- CuBiO3 (space group R-3c): DFT (PBE) (remark: without LO-TO splitting) highest zone-center phonon 480 cm⁻¹
- L12 TaIr3 (space group Pm-3m): r2SCAN meta-GGA (remark: without LO-TO splitting) highest zone-center phonon 179 cm⁻¹
- trigonal MgCd2O3 (space group #164), (0001)-plane biaxial strain: +2%, cell clamped out of plane: DFT (PBE) (remark: without LO-TO splitting) highest zone-center phonon 454 cm⁻¹
- TaSnTe4, two-dimensional crystal: r2SCAN meta-GGA (remark: without LO-TO splitting) highest zone-center phonon 178 cm⁻¹
- hexagonal Ta2AsP (space group #187), +3% [11-20] uniaxial strain: DFT (PBE) (remark: without LO-TO splitting) highest zone-center phonon 360 cm⁻¹
- orthorhombic Na5LiS6 (space group #38), at 2 GPa: r2SCAN meta-GGA (remark: without LO-TO splitting) highest zone-center phonon 483 cm⁻¹
- orthorhombic BaCaZr2O6 (space group #38): r2SCAN meta-GGA (remark: without LO-TO splitting) highest zone-center phonon 772 cm⁻¹
- C15 MgCu2, at 20 GPa: SevenNet-l3i5 (machine-learned potential) (remark: without LO-TO splitting) highest zone-center phonon 413 cm⁻¹
- tetragonal Ba2HfZrO6 (space group #123): DFT (PBEsol) (remark: without LO-TO splitting) highest zone-center phonon 734 cm⁻¹
- SnGeO4 (space group P21/c), +1.6% biaxial strain in the (001) plane: PET-MAD-S 1.6 (machine-learned potential) (remark: without LO-TO splitting) highest zone-center phonon 698 cm⁻¹
- cubic nickel disilicide (space group #225): GFN1-xTB (tight binding) (remark: without LO-TO splitting) highest zone-center phonon 185 cm⁻¹
- trigonal PbGe2Se3 (space group #164): DFT (PBE) (remark: without LO-TO splitting) highest zone-center phonon 174 cm⁻¹
- orthorhombic InGaPSb (space group #25), (100)-plane biaxial strain: +2.4%, cell clamped out of plane: DFT (PBE) (remark: without LO-TO splitting) highest zone-center phonon 274 cm⁻¹
- orthorhombic Ba2LaAu3O7 (space group #47): MACE-MPA-0 (machine-learned potential) (remark: without LO-TO splitting) highest zone-center phonon 597 cm⁻¹
- wurtzite AlN (space group P63mc), -0.8% uniaxial strain along [0001]: r2SCAN meta-GGA (remark: without LO-TO splitting) highest zone-center phonon 751 cm⁻¹; vs observed: AlN (F-43m): highest zone-centre phonon = 646 cm⁻¹ (film, infrared spectroscopic ellipsometry)
- monoclinic RhPt3O8 (space group #10): MACE-MPA-0 (machine-learned potential) (remark: without LO-TO splitting) highest zone-center phonon 612 cm⁻¹
- anduoite (ruthenium diarsenide), uniaxially strained by +1.5% along [010], zero transverse strain: DFT (PBEsol) (remark: without LO-TO splitting) highest zone-center phonon 297 cm⁻¹
- Na3CuI4 (space group P-43m): DFT (PBE) (remark: without LO-TO splitting) highest zone-center phonon 154 cm⁻¹
- Ir2Cu (space group I4/mcm): PET-OMat-S (machine-learned potential) (remark: without LO-TO splitting) highest zone-center phonon 435 cm⁻¹
- hafnium silicon telluride, two-dimensional crystal: optB88-vdW (remark: without LO-TO splitting) highest zone-center phonon 324 cm⁻¹
- rhombohedral Nb2Si3C5 (space group #160): MACE-MPA-0 (machine-learned potential) (remark: without LO-TO splitting) highest zone-center phonon 769 cm⁻¹
- tetragonal dibarium stannate (space group #139): DFT (PBE) (remark: without LO-TO splitting) highest zone-center phonon 554 cm⁻¹
- cubic Ba2NbRuO6 (space group #225): SevenNet-l3i5 (machine-learned potential) (remark: without LO-TO splitting) highest zone-center phonon 687 cm⁻¹
- zinc-blende CdSe (space group F-43m): MACE-MPA-0 (machine-learned potential) (remark: without LO-TO splitting) highest zone-center phonon 146 cm⁻¹; vs observed: zone-centre TO phonon = 169 cm⁻¹ (zincblende, 300 K)